Simulation summary

[MACE-MPA-0 (machine-learned potential)] GaKS₄Sn (I4̄, #82): volume = 29.7 Å³ per atom
[r2SCAN+rVV10] Cu₄ScZn (F4̄3m, #216): volume = 13.3 Å³ per atom
[MS1] ordered Mg₀.₇₅Zn₀.₂₅O (Cmmm, #65), under biaxial strain of +1.2% in the (001) plane: volume = 9.7 Å³ per atom
[PET-MAD-S 1.6 (machine-learned potential)] Pt₂Ta (I4/mmm, #139): volume = 16.2 Å³ per atom; vs observed: Pt2Ta (Cmcm): volume 15.90 Å³/atom (diffraction)
[PET-OMAD-S (machine-learned potential)] Pt₂Si₂TiZr (P4̄m2, #115), under biaxial strain of -4.5% in the (001) plane: volume = 17.0 Å³ per atom
[OFR2] As₂BaMg (P6̄m2, #187): volume = 27.3 Å³ per atom
[GFN1-xTB (tight binding)] ordered Sn₀.₂₅Si₀.₇₅ (Cmcm, #63), under biaxial strain of -2.25% in the (100) plane: volume = 23.3 Å³ per atom
[r2SCAN+D3(BJ)] PbS₂ (P6₃mc, #186): volume = 24.2 Å³ per atom